{"formula": "NiCrBr4", "sg": "Pc", "xc": "r2SCAN+U+rVV10", "ΔEf [eV atom⁻¹]": -0.79}
{"formula": "cobaltous fluoride", "sg": "#164", "xc": "r²SCAN", "ΔEf [eV atom⁻¹]": -2.19, "measured": "CoF2 (P42/mnm): formation enthalpy = -157 kcal/mol (298 K)"}
{"formula": "low-cristobalite aluminium orthophosphate", "sg": "#20", "xc": "r2SCAN+U", "cell volume per atom [Å³ per atom]": 14.7, "measured": "AlPO4 (P3221): volume = 12.88 Å³/atom (298 K, diffraction)"}
{"formula": "intermetallic GdAu", "sg": "#62", "xc": "r²SCAN", "D_calc [g/cc]": 12.01, "energy relative to competing phases [meV per atom]": 8, "cohesive energy of the solid [eV atom⁻¹]": 4.60, "electronic density of states at the Fermi level N(EF) [per eV per atom]": 0.65}
{"formula": "barium hydride iodide", "sg": "#129", "xc": "GGA-PBE", "ΔEf [eV atom⁻¹]": -1.24}
{"formula": "calcium copper arsenide CaCuAs", "sg": "#194", "xc": "r²SCAN", "cell volume per atom [Å³ per atom]": 19.8}
{"formula": "K₂SiBr₆", "sg": "#225", "xc": "r2SCAN+rVV10", "theoretical band-gap energy [eV]": 1.70}
{"formula": "NbSiS₂Br₆", "sg": "#2", "xc": "r2SCAN+rVV10", "magnetic moment per atom [Bohr magnetons per atom]": 0.00}
{"formula": "pyrite iridium ditelluride", "xc": "r2SCAN+rVV10", "magnetic moment per atom [Bohr magnetons per atom]": 0.00}
{"formula": "MgTe₂O₅", "sg": "#60", "xc": "HSEsol", "theoretical smallest valence-to-conduction band separation at the same k-point [eV]": 3.29, "theoretical band gap with SOC [eV]": 3.25, "D_calc [g/cc]": 5.27, "energy relative to competing phases [meV per atom]": 14}
{"formula": "titanium vanadium nitride TiVN₂", "sg": "#166", "xc": "r²SCAN", "maximum on-site magnetic moment [μ_B]": 1.40, "saturation magnetic polarisation Js [T]": 0.00, "abs(P(EF)) [%]": 0.0, "min(E_non-FM) − EFM [meV per magnetic atom]": -197}
{"formula": "Cs2PdICl5", "sg": "I4mm", "xc": "HSE", "theoretical smallest valence-to-conduction band separation at the same k-point [eV]": 2.09}
{"formula": "titanium tantalum cobalt germanide Ti₂TaCo₆Ge₃", "sg": "#71", "xc": "r²SCAN", "cell volume per atom [Å³ per atom]": 12.5}
{"formula": "holmium tantalum boride Ho₃Ta₂B₁₀", "sg": "#12", "xc": "GGA-PBE", "ΔEf [eV atom⁻¹]": -0.71}
{"formula": "K2AgBi", "sg": "Cmcm", "xc": "GGA-PBE", "magnetic moment per atom [Bohr magnetons per atom]": 0.00}
{"formula": "trilithium heptaphosphide", "sg": "#161", "xc": "HSE", "theoretical smallest valence-to-conduction band separation at the same k-point [eV]": 2.52}